Computed values

Within PET-MAD-S 1.6 (machine-learned potential), TiNbSi2 (Pmmm) is found to have a formation energy of -0.4 eV per atom. Within r2SCAN meta-GGA, a sheet of TiSeTe (remark: doubtful) is found to have an electron affinity of 5.1 eV. zincblende Si0.5Ge0.5 was studied in Tersoff (force field), where its energy relative to the Cm structure equals 1.01 meV/atom. Within DFT (PBE), MgCd3S2Te2 (No. 156) (on the lattice of MgZn3S2Te2) is found to have a mean electron effective mass of 0.12 electron masses. FePtGeSi (No. 4) was studied in DFT (PBEsol) (remark: doubtful), where its volume equals 13 Å³ per atom. As measured, unstrained SnO2 (P42/mnm) has a band gap of 3.6 eV (300 K, optical). Within GLLB-SC, rutile tin dioxide (No. 136) (-2% biaxial strain in the (001) plane) is found to have a calculated band gap of 2.8 eV. Al4Te2SeS (No. 8) was studied in PBE+D3(BJ), where its hole mass (harmonic mean over directions) equals 0.391 m_e, its shear modulus (Hill average) equals 15.50 GPa, its Young's modulus (Hill average) equals 39.22 GPa and its Poisson's ratio (Hill average) equals 0.266. Within DFT (PBE), benitoite-type barium zirconium silicate (-4.5% biaxial strain in the (0001) plane, other dimensions held) is found to have a mean distance to the nearest neighbour of 1.719 Å, a shortest distance from O to its first shell of neighbours of 1.607 Å and a longest distance from O to its first shell of neighbours of 1.636 Å. HfSnZr2O6Se2 (No. 42) was studied in DFT (PBEsol), where its hole mass (harmonic mean over directions) equals 0.719 m_e. SnTiC2 (R-3m) (at 1.5 GPa) was studied in PBE+SOC, where its density of states within about 0.2 eV of the Fermi level equals 0.202 states/eV per atom and its mean Fermi velocity equals 5.037 10⁵ m/s. Within PBE+U, Li4VO4 (No. 63) is found to have a formation energy of -2.4 eV per atom. Within PBE+D3(BJ), ordered W0.75Mo0.25Se2 (No. 187) (-3% biaxial strain in the (0001) plane) is found to have a lattice constant a of 3.182 Å, a lattice constant c of 25.86 Å, a density of 9.370 g/cm³, a mean distance to the nearest neighbour of 2.518 Å, a shortest distance from Mo to its first shell of neighbours of 2.511 Å and a longest distance from Mo to its first shell of neighbours of 2.511 Å. PbGe7 (P3m1) was studied in GFN1-xTB (tight binding), where its volume equals 26 Å³ per atom. Within DFT (PBEsol), Mg2ZnO3 (No. 156) (-0.8% biaxial strain in the (0001) plane) is found to have a calculated band gap of 1.9 eV. In the lab, unstrained SrCl2 (Fm-3m) shows an electronic permittivity of 2.86 (Lorentz-oscillator analysis of infrared reflectivity) and a refractive index of 1.65 (at 589 nm). Within DFT (PBEsol), cubic strontium chloride (-2% biaxial strain in the (001) plane) is found to have a lowest optical phonon at the zone centre (negative if imaginary) of 150.8 cm⁻¹, a mean electronic relative permittivity of 3.064, a long-wavelength refractive index (mean over directions) of 1.750 and a birefringence (extraordinary less ordinary index) of 0.006. YGa2InN4 (No. 10) was studied in DFT (PBEsol), where its shear modulus (Hill average) equals 54.89 GPa, its Young's modulus (Hill average) equals 147.6 GPa, its Poisson's ratio (Hill average) equals 0.345, its longitudinal speed of sound in a polycrystal equals 5.646 km/s and its transverse speed of sound in a polycrystal equals 2.749 km/s. Within DFT (PBEsol), Pd7Ge2Si2 (No. 156) (on the lattice of Ni7Ge2Si2) is found to have a calculated band gap of 0.0 eV. AlB3N4 (No. 115) (-1.5% biaxial strain in the (110) plane) was studied in DFT (PBE), where its mean electron effective mass equals 0.47 electron masses. YGa2Al3N6 (P3m1) (+3% biaxial strain in the (11-20) plane) was studied in DFT (PBE), where its volume equals 13 Å³ per atom. HfTiGeSi3 (No. 5) (+0.5% uniaxial strain along [100]) was studied in DFT (PBEsol), where its volume equals 15 Å³ per atom. Within HSE06@PBE, KMgSb (No. 129) is found to have a calculated smallest direct gap of 1.845 eV. Within DFT (PBE), NbWO4 (No. 65) (+2.4% biaxial strain in the (001) plane, other dimensions held) is found to have a mean distance to the nearest neighbour of 2.048 Å, a shortest distance from W to its first shell of neighbours of 2.013 Å and a longest distance from W to its first shell of neighbours of 2.074 Å. PtPdTe2Se2 (No. 6) (+2.4% uniaxial strain along [010], other dimensions held) was studied in DFT (PBEsol), where its calculated band gap equals 0.0 eV. Ca3SnO (Pm-3m) (on the lattice of Sr3SnO) was studied in DFT (PBE), where its longitudinal speed of sound in a polycrystal equals 4.276 km/s, its transverse speed of sound in a polycrystal equals 2.934 km/s and its elastic Debye temperature equals 314.1 K. Within optB88-vdW, Ti3TaNb2C6 (No. 174) (on the lattice of V3TaNb2C6) is found to have a density of states within about 0.4 eV of the Fermi level of 0.664 states/eV per atom. In2GaAlS6 (No. 187) was studied in DFT (PBE), where its volume equals 22 Å³ per atom. Within PBE+D3(BJ), ordered In0.5Ga0.5As (No. 156) is found to have a formation energy of -0.2 eV per atom. Hf2Ti2CN (No. 6) was studied in MACE-MPA-0 (machine-learned potential), where its formation energy equals -1.0 eV per atom. Ni3Cu3Sn2 (No. 25) (+1.2% uniaxial strain along [001]) was studied in DFT (PBE), where its volume equals 14 Å³ per atom. Within DFT (PBEsol), AgPbN (No. 186) is found to have a volume of 18 Å³ per atom. RhCo3 (No. 221) was studied in rSCAN, where its calculated band gap equals 0.0 eV. HfZr2TiO8 (P2) was studied in PBEsol+U, where its volume equals 14 Å³ per atom.